Computed values

monoclinic CoRu<sub>5</sub>Sn<sub>6</sub> (space group No. 12) by BEEF-vdW (remark: doubtful) → E<sub>form</sub> 0.01 eV atom⁻¹
trigonal TaTi<sub>2</sub>Si<sub>3</sub>C<sub>6</sub> (space group No. 156) by DFT-PBEsol → E<sub>form</sub> -0.02 eV atom⁻¹
rhombohedral MgZn<sub>4</sub>S<sub>3</sub>Se<sub>2</sub> (space group No. 160) by DFT-PBEsol → E<sub>form</sub> -0.87 eV atom⁻¹
MoPt4Se10 (space group C2/m) by rev-vdW-DF2 → E<sub>form</sub> -0.32 eV atom⁻¹
tetragonal In<sub>2</sub>BAs<sub>3</sub> (space group No. 139) by PET-MAD-S 1.6 (machine-learned potential) → E<sub>form</sub> 0.44 eV atom⁻¹
trigonal NbW<sub>3</sub>Se<sub>5</sub>Te<sub>3</sub> (space group No. 156) by rVV10 → E<sub>form</sub> -0.33 eV atom⁻¹
tetragonal InSb (space group No. 136) by DFT-HSE06 → E<sub>form</sub> -0.16 eV atom⁻¹; vs experimental value: InSb (F-43m): formation enthalpy = -34.1 kJ/mol (298 K, tin solution calorimetry)
trigonal MgSnZn<sub>4</sub>O<sub>6</sub> (space group No. 143) by DFT-HSE06 (remark: doubtful: it includes the strain energy of another functional's geometry) → E<sub>form</sub> -1.64 eV atom⁻¹